Computed values

| Compound | Space group | Case | Method | Theoretical E_g,opt [eV] | experiment |
|---|---|---|---|---|---|
| P₂S₈Zn₃ | P4̄n2, tetragonal | r²SCAN-relaxed geometry | r2SCAN with independent particles and HSE06's gap, where absorption reaches 1 per μm | 3.90 | band gap = 3.12 eV (optical) |